{"formula": "NiCu2Al4", "sg": "I4/mmm", "xc": "HSE06", "computed band gap [eV]": 0.0}
{"formula": "BaHN", "sg": "Pnma", "xc": "r2SCAN+D3(BJ)", "remark": "without LO-TO splitting", "highest-frequency Γ mode without LO–TO splitting [cm^-1]": 3264}
{"formula": "L12 TiNi3", "xc": "MACE-MPA-0 (machine-learned potential)", "atomic volume [Å³/atom]": 12, "experiment": "TiNi3 (P63/mmc): volume = 11.67 Å³/atom (diffraction)"}
{"formula": "FeCoNi3", "sg": "Cm", "xc": "r²SCAN", "DOS within ~0.4 eV of EF [states/eV per atom]": 0.920, "spin polarisation near the Fermi level [%]": -69.76, "highest spin moment of any atom [Bohr magnetons]": 2.871}
{"formula": "Cs4ZnAsP", "sg": "R3m", "xc": "PBEsol", "remark": "doubtful", "mean clamped-ion dielectric constant": 5.376, "static refractive index n(0) averaged over directions": 2.319}
{"formula": "Rb2ZrClI5", "sg": "I4mm", "xc": "PBEsol", "remark": "doubtful", "me* [mₑ]": 0.97}
{"formula": "Ba3Sr3As4P2", "sg": "P-62m", "xc": "MACE-MPA-0 (machine-learned potential)", "C44 [GPa]": 24.21, "Poisson's ratio νH in the Hill approximation": 0.274, "polycrystalline longitudinal sound velocity [km s⁻¹]": 3.673, "polycrystalline shear wave velocity [km s⁻¹]": 2.050, "elastic Debye temperature θD [K]": 212.1}
{"formula": "Li3Zn", "sg": "P-6m2", "xc": "MACE-MPA-0 (machine-learned potential)", "formation energy from the elements [eV per atom]": 0.0}
{"formula": "Hg2Zn3STe4", "sg": "R3m", "xc": "Stillinger-Weber (force field)", "bulk elastic modulus [GPa]": 52}
{"formula": "Sc2InS", "sg": "R-3m", "xc": "PET-OMat-S (machine-learned potential)", "atomic volume [Å³/atom]": 21}
{"formula": "KSrI3", "sg": "Cmcm", "xc": "sX-LDA", "computed direct band gap [eV]": 4.199}
{"formula": "CoSn4", "sg": "Ccce", "xc": "MACE-MPA-0 (machine-learned potential)", "remark": "without LO-TO splitting", "highest-frequency Γ mode without LO–TO splitting [cm^-1]": 190}